Simulation summary

formula; space group; system; functional; result; expt.
1T-hafnium diselenide; -; (0001) biaxial strain, ε = +1.5%; GW (G0W0@LDA); theoretical band gap 0.82 eV; unstrained HfSe2 (P-3m1): band gap 1.31 eV (20 K, transmittance and thermoreflectance)
tin monosulfide (SnS); P6̄m2, hexagonal; -; DFT (PBEsol); "elastic constant C13 47.78 GPa; elastic constant C33 154.9 GPa; elastic constant C44 21.49 GPa; Poisson's ratio (Hill average) 0.367; longitudinal speed of sound in a polycrystal 3.642 km/s; transverse speed of sound in a polycrystal 1.668 km/s"; SnS (Pnma): Poisson's ratio 0.37 (ultrasonic pulse echo), longitudinal speed of sound 3715 m/s (ultrasonic pulse echo), transverse speed of sound 1701 m/s (ultrasonic pulse echo)